First-principles data

At the DFT (PBE) level, trigonal Ni2CoSi6 in P-3m1 shows a lattice constant a of 3.803 Å, a c lattice constant of 9.414 Å, a mass density of 4.857 g/cm³ and an average distance from each atom to its closest neighbor of 2.314 Å.

At the DFT-LDA level, Si2GeSn in P-4m2 (-2.4% biaxial strain in the (001) plane) shows a lattice constant a of 3.950 Å, a c lattice constant of 5.862 Å, a mass density of 4.493 g/cm³, an average distance from each atom to its closest neighbor of 2.428 Å, a shortest center-to-vertex distance in the Sn coordination polyhedron of 2.527 Å and a d_max from Sn to its first coordination shell of 2.527 Å.

At the PBE+U level, orthorhombic CoAg2KO3 in Pnma shows a lattice constant a of 9.253 Å, a b-axis length of 7.744 Å and a c lattice constant of 7.261 Å.

At the DFT (PBEsol) level, tetragonal NiLaBN in P4/nmm ((110)-plane biaxial strain: +2.4%) shows a lattice constant a of 3.721 Å, a c lattice constant of 7.546 Å, a mass density of 7.077 g/cm³, an average distance from each atom to its closest neighbor of 1.906 Å, a shortest center-to-vertex distance in the Ni coordination polyhedron of 2.152 Å and a d_max from Ni to its first coordination shell of 2.152 Å. In experiments on unstrained NiLaBN (P4/nmm), a = 3.72, c = 7.59 Å.

According to r2SCAN meta-GGA, Ba2SrTi3O9 in Cmmm (at 16 GPa) has a lattice constant a of 5.481 Å, a b-axis length of 16.42 Å, a c lattice constant of 3.872 Å, a mass density of 6.193 g/cm³, an average distance from each atom to its closest neighbor of 2.090 Å and a shortest center-to-vertex distance in the Ti coordination polyhedron of 1.925 Å.

At the DFT (PBE) level, tetragonal ordered Sc0.8In0.2N in I4/mmm ((001)-plane biaxial strain: -0.75%) shows a lattice constant a of 3.194 Å, a c lattice constant of 23.02 Å, a mass density of 5.157 g/cm³, an average distance from each atom to its closest neighbor of 2.246 Å, a shortest center-to-vertex distance in the Sc coordination polyhedron of 2.227 Å and a d_max from Sc to its first coordination shell of 2.358 Å.

According to DFT (PBE), orthorhombic CoSrOS in Pmmm has a lattice constant a of 3.879 Å, a b-axis length of 4.172 Å, a c lattice constant of 4.556 Å, a mass density of 4.383 g/cm³, an average distance from each atom to its closest neighbor of 2.251 Å and a shortest center-to-vertex distance in the S coordination polyhedron of 2.278 Å.

At the DFT (PBEsol) level, tetragonal Co2BaAs2 in I4/mmm shows a lattice constant a of 3.821 Å, a c lattice constant of 12.77 Å, a mass density of 7.214 g/cm³, an average distance from each atom to its closest neighbor of 2.500 Å, a shortest center-to-vertex distance in the Co coordination polyhedron of 2.297 Å and a d_max from Co to its first coordination shell of 2.297 Å. Experiment gives it a = 3.958, c = 12.67 Å (ThCr2Si2-type tetragonal, x-ray diffraction).